Calculated properties

Formula & Symmetry & System & Method & Remark & Estimated Stokes shift of Ce³⁺ [eV] & Estimated width of each of Ce³⁺'s two emission bands at 300 K [meV] \\
\hline
triclinic Sc₃Lu₃Gd₁₀O₂₄ & P1̄ & - & an estimate of Ce³⁺'s light (r2SCAN+U ΔSCF and a learned potential's force constants) & - & 0.26 & 219 \\
orthorhombic AlLaBr₆ & Pnna & - & an estimate of Ce³⁺'s light (PBEsol ΔSCF and a learned potential's force constants) & - & 0.19 & 169 \\
monoclinic CaSrBa₂NaB₃N₆ & C2/m & site: Sr & an estimate of Ce³⁺'s light (PBEsol ΔSCF and a learned potential's force constants) & - & 0.29 & 223 \\
tetragonal Al₃Gd₂NaSi₂O₁₂ & I4₁/acd & - & an estimate of Ce³⁺'s light (r2SCAN+U ΔSCF and a learned potential's force constants) & - & 0.33 & 249 \\
LaYO3 & R-3 & - & an estimate of Ce³⁺'s light (r2SCAN+U ΔSCF and a learned potential's force constants) & - & 0.51 & 306 \\
orthorhombic GdNaSi₂N₄ & Pca2₁ & - & an estimate of Ce³⁺'s light (r2SCAN+U ΔSCF and a learned potential's force constants) & - & 0.59 & 305 \\
orthorhombic Ba₄SrH₄(CN₂)₃ & Pba2 & - & an estimate of Ce³⁺'s light (PBEsol ΔSCF and a learned potential's force constants) & - & 0.62 & 385 \\
Ca2Hf3O8 & C2/m & - & an estimate of Ce³⁺'s light (PBEsol ΔSCF and a learned potential's force constants) & - & 0.60 & 320 \\
trigonal ordered Ba₀.₅Ca₀.₅CO₃ & P321 & - & an estimate of Ce³⁺'s light (PBEsol ΔSCF and a learned potential's force constants) & - & 0.35 & 243 \\
trigonal Al₃YS₆ & P3̄1c & - & an estimate of Ce³⁺'s light (r2SCAN+U ΔSCF and a learned potential's force constants) & - & 0.13 & 146 \\
hexagonal Sc₂GdRb₃O₆ & P6₃22 & - & an estimate of Ce³⁺'s light (PBEsol ΔSCF and a learned potential's force constants) & - & 0.23 & 211 \\
tetragonal ordered K₁.₂Li₀.₈BaMgH₆ & I4̄ & - & an estimate of Ce³⁺'s light (r2SCAN+U ΔSCF and a learned potential's force constants) & in a strongly distorted host & 0.37 & 325 \\
orthorhombic AlCaBO₄ & Pnma & - & an estimate of Ce³⁺'s light (r2SCAN+U ΔSCF and a learned potential's force constants) & - & 0.23 & 199 \\
trigonal BeMgLaPN₄ & P3₁ & - & an estimate of Ce³⁺'s light (r2SCAN+U ΔSCF and a learned potential's force constants) & - & 0.29 & 234 \\
NaLiCa2Lu2Si2O8F4 & I41/acd & - & an estimate of Ce³⁺'s light (PBEsol ΔSCF and a learned potential's force constants) & - & 0.24 & 201 \\
Li3YI6 & C2 & - & an estimate of Ce³⁺'s light (r2SCAN+U ΔSCF and a learned potential's force constants) & - & 0.08 & 108 \\